Computed values

mitrofanovite Pt3Te4 (R-3m) by DFT (PBE) → V/N 24.6 Å^3/atom [experiment: volume 23.21 Å³/atom (diffraction)]
bcc Cs by DFT (PBE) → V/N 83.9 Å^3/atom [experiment: volume 110.45 Å³/atom (5 K, diffraction)]
Fe4Co3Pt intermetallic (P4/mmm, no. 123) by DFT (r2SCAN) → V/N 12.2 Å^3/atom
Hf2ZrCN2 (P-3m1) by PET-OMat-S (machine-learned potential) → V/N 12.1 Å^3/atom
ordered InP0.75Sb0.25 (P-43m, no. 215) by DFT (PBEsol) → V/N 27.6 Å^3/atom
Cd2HgS2Se (P3m1) by DFT (PBE) → V/N 27.6 Å^3/atom
SnAlInGeO6 (R3, no. 146) by DFT (PBE) → V/N 12.2 Å^3/atom
TaSi3C4 (P3m1, no. 156) by DFT (PBEsol) → V/N 11.3 Å^3/atom
Sc2VN3 (P-3m1) by MACE-MPA-0 (machine-learned potential) → V/N 10.4 Å^3/atom
In4AlSb2As3 (C2, no. 5) by DFT (PBE) → V/N 30.9 Å^3/atom
Pb6CdHgSe2Te6 (Imm2) by DFT (PBE) → V/N 34.5 Å^3/atom
tantalum vanadium oxide (TaVO5) (P21/m, no. 11) by PET-MAD-S 1.6 (machine-learned potential) → V/N 12.9 Å^3/atom [experiment: TaVO5 (Pnma): volume 16.19 Å³/atom (diffraction)]
cesium rubidium gallium sulfide (CsRbGa2S4) (C2, no. 5) by DFT (PBE) → V/N 31.9 Å^3/atom
cesium gold copper oxide (Cs2AuCuO2) (C2/m, no. 12) by MACE-MPA-0 (machine-learned potential) → V/N 29.1 Å^3/atom
scandium aluminum indium nitride (Sc4AlInN6) (Cmmm, no. 65) by DFT (PBE) → V/N 11.3 Å^3/atom
YInGa4Sc2N8 (I-4m2, no. 119) by MACE-MPA-0 (machine-learned potential) → V/N 13.8 Å^3/atom
ScCoSi (Pnma) by MACE-MPA-0 (machine-learned potential) → V/N 14.6 Å^3/atom
Fe2CoAu (Pmmm) by EAM (force field) → V/N 12.8 Å^3/atom
fcc Ir by optB88-vdW → V/N 14.7 Å^3/atom [experiment: volume 14.15 Å³/atom (diffraction)]
Nb12Al2GaSn intermetallic (Fm-3, no. 202) by DFT (PBEsol) → V/N 17.2 Å^3/atom
B2 NiAl (Pm-3m, no. 221) by DFT (r2SCAN) → V/N 11.7 Å^3/atom [experiment: volume 11.96 Å³/atom (diffraction)]
titanium molybdenum phosphide (TiMoP2) (Imm2, no. 44) by DFT (r2SCAN) → V/N 14.7 Å^3/atom
AlIn5PAs5 (Pm) by DFT (PBEsol) → V/N 26.8 Å^3/atom
Bi2O2Se (I4/mmm, no. 139) by DFT (PBE) → V/N 19.1 Å^3/atom [experiment: volume 18.49 Å³/atom (diffraction)]
HfRhSi (P-62m) by DFT (r2SCAN) → V/N 15.6 Å^3/atom
TiVGeSi3 (C2, no. 5) by PET-MAD-S 1.6 (machine-learned potential) → V/N 13.6 Å^3/atom
Y2Ga4ScAlN8 (P3m1) by DFT (PBEsol) → V/N 13.1 Å^3/atom
magnesium mercury zinc oxide (MgHg2Zn3O6) (C2, no. 5) by DFT (PBEsol) → V/N 13.5 Å^3/atom
Au2P3TeI2 (Pm, no. 6) by DFT (PBEsol) → V/N 25.1 Å^3/atom
TaNb3PN3 (Pm, no. 6) by PET-OMat-S (machine-learned potential) → V/N 12.3 Å^3/atom
yttrium aluminum oxide (YAlO3) (R32, no. 155) by DFT (PBE) → V/N 11.6 Å^3/atom [experiment: YAlO3 (P63/mmc): volume 12.34 Å³/atom (diffraction)]
CrNi3 intermetallic (P-6m2, no. 187) by DFT (PBEsol) → V/N 10.5 Å^3/atom